formula	symmetry	system	theory	remark	result	expt.
Zn6CdMgO8	Pm	-	r²SCAN+D3(BJ)	-	calculated largest E_g near the Fermi energy 1.210 eV; calculated HOMO-LUMO energy gap ΔE_HL 1.210 eV	-
Al2Ga3InP6	Pmm2	Zn on the Al site (site 1 of 2), 1 in 4	DFT-r2SCAN	-	calculated largest E_g near the Fermi energy 1.517 eV; calculated HOMO-LUMO energy gap ΔE_HL 0.000 eV	-
rhombohedral perovskite lanthanum aluminate	-	-	DFT-r2SCAN	-	calculated largest E_g near the Fermi energy 4.387 eV; calculated HOMO-LUMO energy gap ΔE_HL 4.387 eV	band gap 5.5 eV (rhombohedral perovskite, single crystal, 300 K, VUV optical absorption)
Al3GaN4	P-4m2	neutral Al vacancy defect (site 1 of 2), 32-atom cell	DFT-PBEsol	-	calculated largest E_g near the Fermi energy 2.491 eV; calculated HOMO-LUMO energy gap ΔE_HL 0.000 eV	Al0.75Ga0.25N (alloy, wurtzite, P63mc): band gap 5.25 eV (film, 300 K, deep-UV photoluminescence)
Cd5S2SeTe2	Cm	-	GW (G0W0 from r²SCAN)	-	calculated largest E_g near the Fermi energy 1.135 eV; calculated HOMO-LUMO energy gap ΔE_HL 1.135 eV	-
LiNbO2 (lithium niobite)	P6_3/mmc	As on the Li site, 1 in 8	DD-RSH-CAM	-	calculated largest E_g near the Fermi energy 1.629 eV; calculated HOMO-LUMO energy gap ΔE_HL 1.629 eV; cell spin magnetic moment 2 μ_B; largest atomic spin magnetic moment 0.766 μ_B	-
GeO2 (germanium dioxide)	Ama2	In on the Ge site, 1 in 12	HISS	doubtful	calculated largest E_g near the Fermi energy 3.394 eV	undoped GeO2 (rutile, P42/mnm): band gap 4.68 eV (10 K, optical absorption)
SrBa2Cl6	Immm	La on the Sr site, 1 in 4	DFT-PBEsol	-	calculated largest E_g near the Fermi energy 4.864 eV; calculated HOMO-LUMO energy gap ΔE_HL 0.000 eV	-
Li2MnTeO6	C2	neutral O vacancy (site 2 of 3), 30-atom cell	DD-PBE0	-	calculated largest E_g near the Fermi energy 2.370 eV; calculated HOMO-LUMO energy gap ΔE_HL 2.370 eV; cell spin magnetic moment 9 μ_B; largest atomic spin magnetic moment 2.724 μ_B	-
Ni2TiMgSb2	I-42d	Te on the Sb site, 6.25% Te	DFT-HSE06	-	calculated largest E_g near the Fermi energy 0.410 eV; calculated HOMO-LUMO energy gap ΔE_HL 0.000 eV	undoped Ni2TiMgSb2 (alloy, F-43m): band gap 0.22 eV (thermal activation of electrical conductivity)
SrO4Cl2	-	neutral O vacancy defect in a sheet, 28-atom cell	DFT-HSE06	-	calculated largest E_g near the Fermi energy 4.576 eV; calculated HOMO-LUMO energy gap ΔE_HL 4.576 eV	-
GeSi11	C222	Ga on the Ge site, 1 in 4	GFN1-xTB (tight binding)	-	calculated largest E_g near the Fermi energy 0.350 eV; calculated HOMO-LUMO energy gap ΔE_HL 0.000 eV	-
Zr2Hf3S6Se4	P3m1	-	SCAN+rVV10	-	calculated largest E_g near the Fermi energy 0.484 eV; calculated HOMO-LUMO energy gap ΔE_HL 0.484 eV	-
Cd2Mg2S3Te	R3m	I on the Te site, 1 in 4	DFT-PBEsol	-	calculated largest E_g near the Fermi energy 0.971 eV; calculated HOMO-LUMO energy gap ΔE_HL 0.000 eV	-
La2Si2O7 (lanthanum disilicate)	P1	-	HSEsol	-	calculated largest E_g near the Fermi energy 6.201 eV; calculated HOMO-LUMO energy gap ΔE_HL 6.201 eV	-
Hg2AsCl2	C2/m	neutral Hg vacancy defect (next to 1 As and 1 Cl), 40-atom cell	DFT-r2SCAN	-	calculated largest E_g near the Fermi energy 1.214 eV; calculated HOMO-LUMO energy gap ΔE_HL 0.227 eV	-
RbBaRhF6	F-43m	-	DFT-r2SCAN	-	calculated largest E_g near the Fermi energy 2.771 eV; calculated HOMO-LUMO energy gap ΔE_HL 2.771 eV	-
magnesium metasilicate post-perovskite	Cmcm	-	DFT-HSE06	-	calculated largest E_g near the Fermi energy 6.919 eV; calculated HOMO-LUMO energy gap ΔE_HL 6.919 eV	MgSiO3 (enstatite, Pbca): band gap 8.8 eV (300 K, normal-incidence specular reflectance)
MgCd2Se3	Cm	P substituting for Se (site 2 of 6), 1 in 12	DFT (LDA)	doubtful	calculated largest E_g near the Fermi energy 0.687 eV	-
Cu2SiS3	Cmc2_1	vanadium on the Si site, 1 in 6	HSE06+SOC	doubtful	calculated largest E_g near the Fermi energy 1.239 eV	undoped Cu2SiS3 (Cc): band gap 2.56 eV (powder)
Al2Ga2ZnMgO8	Imm2	neutral O vacancy defect (next to 2 Al, 1 Ga and 1 Mg), 28-atom cell	GW (G0W0 from PBE)	-	calculated largest E_g near the Fermi energy 4.039 eV; calculated HOMO-LUMO energy gap ΔE_HL 4.039 eV	-
InAl4BAs6	P3m1	Zn substituting for In, 1 in 4	PBE0-1/3	doubtful	calculated largest E_g near the Fermi energy 0.359 eV	-
SnGeO4	Pmmm	-	PBEsol+D3(BJ)	-	calculated largest E_g near the Fermi energy 0.847 eV; calculated HOMO-LUMO energy gap ΔE_HL 0.847 eV	-
Cs2SbOF5	I4mm	Rb on the Cs site, 1 in 8	DFT-r2SCAN	-	calculated largest E_g near the Fermi energy 3.939 eV; calculated HOMO-LUMO energy gap ΔE_HL 3.939 eV	-
wurtz-kesterite ZnAg2SiS4	-	-	r²SCAN0	-	calculated largest E_g near the Fermi energy 3.919 eV; calculated HOMO-LUMO energy gap ΔE_HL 3.919 eV	band gap 3.28 eV (monoclinic, direct)
AsS (arsenic monosulfide)	P2_12_12_1	neutral interstitial S, 32-atom cell	HISS	-	calculated largest E_g near the Fermi energy 2.401 eV; calculated HOMO-LUMO energy gap ΔE_HL 2.401 eV	undoped AsS (realgar, P21/c): band gap 2.5 eV
Sn5CdO6	P1	Tl on the Sn site (site 3 of 5), 1 in 15	HSE06+D3(BJ)	-	calculated largest E_g near the Fermi energy 0.739 eV; calculated HOMO-LUMO energy gap ΔE_HL 0.000 eV	-
Zn2Mg2STe3	Pm	P on the S site, 1 in 4	DFT-HSE06	-	calculated largest E_g near the Fermi energy 2.353 eV; calculated HOMO-LUMO energy gap ΔE_HL 0.000 eV	-
HgZnSe2	Pmn21	-	HLE17	-	calculated largest E_g near the Fermi energy 0.702 eV; calculated HOMO-LUMO energy gap ΔE_HL 0.702 eV	-
Ta2O5 (tantalum pentoxide)	Pmmn	Ce on the Ta site, 25% Ce	PBE0	doubtful: the moment doesn't fit the electron count, so bands are partly filled on this k-mesh	calculated largest E_g near the Fermi energy 2.277 eV; calculated HOMO-LUMO energy gap ΔE_HL 0.000 eV; cell spin magnetic moment 0.875 μ_B; largest atomic spin magnetic moment 0.393 μ_B	undoped Ta2O5 (phase not stated): band gap 4.0 eV
LiTaO3 (lithium tantalate)	P-1	F on the O site (site 2 of 3), 1 in 18	DFT (LDA)	-	calculated largest E_g near the Fermi energy 3.590 eV; calculated HOMO-LUMO energy gap ΔE_HL 0.168 eV	undoped LiTaO3 (R3c): band gap 4.7 eV
TeO2 (tellurium dioxide)	C2/c	-	DFT-HSE06	-	calculated largest E_g near the Fermi energy 3.757 eV; calculated HOMO-LUMO energy gap ΔE_HL 3.757 eV	TeO2 (P41212): band gap 3.58 eV (powder, 295 K, diffuse reflectance)